First-principles data

Q: What does optPBE-vdW give for EuCu4P3 (P4/mmm, tetragonal)?
A: The energy of formation is -0.44 eV per atom.

In the lab, Sr2CrSbO6 (P-1) shows an ordered moment of 2.368 μB (for Cr, 2 K, neutron powder diffraction).
Task: estimate the LDA result for double perovskite Sr2CrSbO6 (C2/m, monoclinic) (all spins aligned parallel).
Answer: largest spin moment on one atom 2.614 μB

Measurements on unstrained CrSi (P213) find a volume of 12.33 Å³/atom (diffraction).
Task: estimate the BEEF-vdW result for FeSi-type CrSi (ε_[110] = -4.5%, uniaxial).
Answer: volume 11.8 Å³ per atom

Task: estimate the rev-vdW-DF2 result for BaNiPdP4 (I-4m2).
Answer: calculated band gap 0.00 eV

Q: What does SevenNet-0 (machine-learned potential) give for W2AlInS8 (C2/m, monoclinic) (C2/m-ordered, unlike-pair fraction 100%)?
A: The transverse speed of sound in a polycrystal is 2.206 km/s and the elastic Debye temperature is 266.8 K.

Task: estimate the GGA-PBEsol result for Fe5Al3 (Cmmm) (+1.5% uniaxial strain along [001]).
Answer: refractive index at 589 nm 3.274 and refractive index at 193 nm 1.840

Task: estimate the PET-MAD-S 1.6+D3(BJ) (machine-learned potential) result for NaTaI6 (C2/m, monoclinic).
Answer: volume 37.7 Å³ per atom

Task: estimate the r²SCAN result for In3AlP2Sb2 (P3m1) (-0.5% biaxial strain in the (10-10) plane).
Answer: lattice constant c 14.24 Å, density 4.903 g/cm³, mean distance to the nearest neighbour 2.584 Å, shortest distance from In to its first shell of neighbours 2.557 Å, longest distance from In to its first shell of neighbours 2.825 Å and strain normal to the (10-10) plane 0.457 %

Q: What does PET-OMat-S (machine-learned potential) give for Hf2MnPt9 (I4/mmm, tetragonal) (remark: not the ground state)?
A: The elastic constant C44 is 9.48 GPa and the Poisson's ratio (Hill average) is 0.434.

Q: What does r²SCAN give for HfS (P63/mmc)?
A: The density is 10.31 g/cm³, the mean distance to the nearest neighbour is 2.610 Å, the lattice constant a is 3.332 Å, the lattice constant c is 7.052 Å and the mean distance from the Hf site to its 6 nearest neighbours is 2.610 Å.

Task: estimate the MACE-MPA-0 (machine-learned potential) result for CrNi5 (P4/mmm, tetragonal).
Answer: elastic constant C44 130.3 GPa, Poisson's ratio (Hill average) 0.305, longitudinal speed of sound in a polycrystal 6.232 km/s, transverse speed of sound in a polycrystal 3.300 km/s and elastic Debye temperature 494.2 K

Task: estimate the r2SCAN+D4 result for C6H10O3 (P32).
Answer: calculated smallest direct gap 5.057 eV

Measurements on C14H24Si2 (C2/m) at ambient pressure find a volume of 10.27 Å³/atom (173 K, diffraction).
Q: What does HSE06+D3 give for C14H24Si2 (C2/m, monoclinic) (at p = 2 GPa)?
A: The volume is 8.6 Å³ per atom.

Task: estimate the GGA-PBEsol result for HfZr3O8 (P-4m2).
Answer: calculated smallest direct gap 4.092 eV

Q: What does r²SCAN give for ScB4N5 (Imm2, orthorhombic)?
A: The reflectance at 589 nm is 18.07 %, the refractive index at 589 nm is 2.473, the extinction coefficient at 589 nm is 0.117, the refractive index at 193 nm is 3.016 and the extinction coefficient at 193 nm is 0.960.

Task: estimate the r²SCAN result for Ag4Bi3SbO4S4 (I4mm, tetragonal).
Answer: mean electron mass 0.27 electron masses